DFT results

Experimentally, Ag3Sb (Pmmn) has a = 4.85, b = 5.99, c = 5.24 Å (diffraction, on the paper's own axes). We ran DFT-PBE on Ag$_3$Sb (#59) and found that its cell parameter a is 4.901 Å, its cell length b is 6.033 Å and its c lattice constant is 5.386 Å.

When Ge substituting for In in InGa2AlAs4 (P-4m2) (1 in 4) is calculated with DFT-r2SCAN, the cell parameter a is 4.083 Å, the c lattice constant is 11.55 Å, the average of the 4 shortest interatomic distances from the doping site is 2.515 Å and the relative change in mean atomic volume is -0.305 %.